rhombohedral TaWCN (space group R3m) by PET-MAD-S 1.6 (machine-learned potential) -> average volume per atom 10.8 Å³ per atom
orthorhombic AlB$_{2}$N$_{3}$ (space group Cmc2$_{1}$), at 4 GPa by optB88-vdW -> average volume per atom 7.2 Å³ per atom
cubic Rb$_{3}$Sb (space group Fm$\bar{3}$m), at 2 GPa by PET-OMat-S+D3(BJ) (machine-learned potential) -> average volume per atom 37.2 Å³ per atom
monoclinic Ta$_{2}$Nb$_{4}$AsP$_{5}$ (space group Cm) by GGA-PBE -> average volume per atom 16.2 Å³ per atom
rhombohedral AuCoSe$_{2}$ (space group R3m) by GGA-PBE -> average volume per atom 21.6 Å³ per atom
AlBN2 (space group Amm2), at 4 GPa by LDA -> average volume per atom 9.3 Å³ per atom
monoclinic Ti$_{3}$W$_{3}$C$_{5}$ (space group Cm), biaxial ε$_{∥}$ = +2.4%, (001) plane by GGA-PBEsol -> average volume per atom 11.2 Å³ per atom
hexagonal MoReS$_{2}$Se$_{2}$ (space group P$\bar{6}$m2) by rev-vdW-DF2 -> average volume per atom 18.7 Å³ per atom
Mg2ZnCl6 (space group C2/m), +1% biaxial strain in the (100) plane by SevenNet-0+D3(BJ) (machine-learned potential) -> average volume per atom 22.4 Å³ per atom
tetragonal SrCaCu$_{2}$O$_{4}$ (space group P4/mmm), biaxial ε$_{∥}$ = -1%, (110) plane by GGA-PBEsol -> average volume per atom 12.1 Å³ per atom
cubic BaPbTi$_{2}$O$_{6}$ (space group Fm$\bar{3}$m) by GGA-PBEsol -> average volume per atom 12.4 Å³ per atom
trigonal HfSiC$_{2}$ (space group P3m1) by GGA-PBE -> average volume per atom 13.3 Å³ per atom
Mn3Fe3Sn2 (space group P-6m2), +1.5% biaxial strain in the (0001) plane by MACE-MPA-0 (machine-learned potential) -> average volume per atom 14.7 Å³ per atom
monoclinic ordered Co$_{2}$Si$_{0.75}$Ge$_{0.25}$ (space group Pm), under uniaxial strain of -2% in the [010] direction by GGA-PBEsol -> average volume per atom 10.4 Å³ per atom
orthorhombic Ta$_{2}$O$_{5}$ (space group Pmmn) by PET-OMat-S (machine-learned potential) -> average volume per atom 14.1 Å³ per atom; vs experiment: Ta2O5 (Pmmm): volume = 12.73 Å³/atom (diffraction)
Hf2ZrTiO8 (space group P-4m2) by PET-OMAD-S (machine-learned potential) -> average volume per atom 13.3 Å³ per atom
monoclinic SnGeSiO$_{6}$ (space group P2) by GGA-PBEsol -> average volume per atom 17.3 Å³ per atom
cubic Fe$_{3}$AlH (space group Pm$\bar{3}$m), spin-paired calculation by GGA-PBEsol -> average volume per atom 9.0 Å³ per atom
tetragonal Ca$_{4}$NSbBr$_{2}$ (space group I$\bar{4}$m2), at 2 GPa by revPBE+D3(BJ) -> average volume per atom 24.7 Å³ per atom
Te2V2O9 (space group Fdd2) by PBE+U -> average volume per atom 14.1 Å³ per atom; vs experiment: volume = 13.21 Å³/atom (diffraction)
tetragonal BaSe$_{3}$ (space group P$\bar{4}$2$_{1}$m) by GGA-PBEsol -> average volume per atom 26.9 Å³ per atom; vs experiment: volume = 28.15 Å³/atom (diffraction)
hcp Cu (space group P63/mmc) by GFN1-xTB (tight binding) -> average volume per atom 14.0 Å³ per atom; vs experiment: Cu (Fm-3m): volume = 11.79 Å³/atom (293 K, diffraction)
orthorhombic CsAuCuCl$_{3}$ (space group Ama2), under uniaxial strain of +1.6% in the [100] direction by PET-MAD-S 1.6 (machine-learned potential) -> average volume per atom 29.0 Å³ per atom
rhombohedral K$_{4}$ZnAsP (space group R3m), under uniaxial strain of -1.5% in the [11$\bar{2}$0] direction by MACE-MPA-0 (machine-learned potential) -> average volume per atom 35.4 Å³ per atom
tetragonal RbBr$_{2}$Cl (space group P4/mmm) by PET-MAD-S 1.6 (machine-learned potential) -> average volume per atom 43.2 Å³ per atom
Fe2P (space group Fm-3m) by SevenNet-l3i5 (machine-learned potential) -> average volume per atom 12.0 Å³ per atom; vs experiment: Fe2P (P-62m): volume = 11.42 Å³/atom (85 K, diffraction)
alpha-Ta$_{5}$Si$_{3}$ (space group I4/mcm) by PET-OMat-S (machine-learned potential) -> average volume per atom 16.0 Å³ per atom; vs experiment: volume = 15.76 Å³/atom (diffraction)
GaScSi2O7 (space group C2) by GGA-PBE -> average volume per atom 11.2 Å³ per atom
SrGaGeH (space group P3m1), +2% biaxial strain in the (10-10) plane by GGA-PBEsol -> average volume per atom 19.8 Å³ per atom
cubic PbTiO$_{3}$ by revPBE -> average volume per atom 12.7 Å³ per atom; vs experiment: PbTiO3 (P4mm): volume = 12.67 Å³/atom (158 K, diffraction)
Ni2GeSi (space group P21/m), +2% uniaxial strain along [010] by GGA-PBE -> average volume per atom 13.0 Å³ per atom
rhombohedral GaAlAsSb (space group R3m), biaxial ε$_{∥}$ = -1.5%, (0001) plane by GGA-PBEsol -> average volume per atom 25.1 Å³ per atom